DFT results

| Formula | Symmetry | System | Theory | Result | experimental value |
|---|---|---|---|---|---|
| cubic Be<sub>2</sub>Si | Fm-3m, no. 225 | - | PET-OMAD-S (machine-learned potential) | lowest zone-centre optic mode frequency (negative when imaginary) 365.4 cm⁻¹ | - |
| tetragonal Ti<sub>2</sub>CuAl | P4/mmm, no. 123 | - | PBEsol | lowest zone-centre optic mode frequency (negative when imaginary) 168.1 cm⁻¹ | - |
| rhombohedral Hg<sub>2</sub>Zn<sub>3</sub>Se<sub>2</sub>Te<sub>3</sub> | R3m, no. 160 | - | PET-MAD-S 1.6 (machine-learned potential) | lowest zone-centre optic mode frequency (negative when imaginary) 19.73 cm⁻¹; average lattice thermal conductivity at 300 K 1.228 W/(m K); phonon thermal conductivity κ<sub>ph</sub> in the plane normal to c at 300 K 1.514 W/(m K); Tr(κ<sub>L</sub>)/3 at 300 K with zero isotopic mass variance 1.243 W/(m K) | - |
| tetragonal Ag<sub>2</sub>HgSnS<sub>4</sub> | I-42m, no. 121 | ε_[001] = +0.5%, uniaxial | MACE-MPA-0 (machine-learned potential) | lowest zone-centre optic mode frequency (negative when imaginary) 31.41 cm⁻¹ | - |
| Ir3Ga | P4/mmm | - | PBEsol | lowest zone-centre optic mode frequency (negative when imaginary) 88.85 cm⁻¹; phonon-limited in-plane resistivity ρ<sub>ab</sub> at 300 K 12.84 micro-ohm cm; c-axis electron-phonon resistivity at 300 K 19.13 micro-ohm cm; EPC constant λ 0.513; conduction-electron mean free path at 300 K 5.594 nm | - |
| orthorhombic Al<sub>2</sub>Sn<sub>2</sub>Se<sub>3</sub>S | Fmm2, no. 42 | ε = -4.5% along [010], all other strain components zero | r²SCAN | lowest zone-centre optic mode frequency (negative when imaginary) 55.20 cm⁻¹ | - |
| ceria (CeO<sub>2</sub>) | Fm-3m, no. 225 | -1.5% (110) biaxial strain | PBEsol | lowest zone-centre optic mode frequency (negative when imaginary) 281.3 cm⁻¹; mean electronic dielectric constant ε<sub>∞</sub> 7.699; n<sub>avg</sub> (long-wavelength limit, mean over directions) 2.775 | unstrained CeO2 (Fm-3m): electronic permittivity = 5.31 (single crystal, transmissivity and reflectivity), refractive index = 2.31 (at 589 nm) |
| tetragonal HfZrPb | P4/nmm, no. 129 | - | MACE-MPA-0 (machine-learned potential) | lowest zone-centre optic mode frequency (negative when imaginary) 45.16 cm⁻¹ | - |
| β′-MoO<sub>3</sub> | - | shear strain of +6.75% between the [010] and [001] directions | PBEsol | lowest zone-centre optic mode frequency (negative when imaginary) 53.73 cm⁻¹; mean electronic dielectric constant ε<sub>∞</sub> 5.994; n<sub>avg</sub> (long-wavelength limit, mean over directions) 2.448 | unstrained MoO3 (Pnma): electronic permittivity = 5.31, refractive index = 2.3 |
| orthorhombic Zr<sub>2</sub>Co<sub>2</sub>Ni | Immm, no. 71 | - | PBEsol | lowest zone-centre optic mode frequency (negative when imaginary) 108.5 cm⁻¹ | - |
| In4AsPSb2 | I-4 | -1% uniaxial strain along [001] | PBEsol | lowest zone-centre optic mode frequency (negative when imaginary) 42.94 cm⁻¹ | - |
| monoclinic Sr<sub>2</sub>Ca<sub>2</sub>Cd<sub>2</sub>P<sub>2</sub>BiSb | Cm, no. 8 | at the lattice parameters of Sr<sub>2</sub>Ca<sub>2</sub>Mg<sub>2</sub>P<sub>2</sub>BiSb | PBEsol | lowest zone-centre optic mode frequency (negative when imaginary) 40.21 cm⁻¹ | - |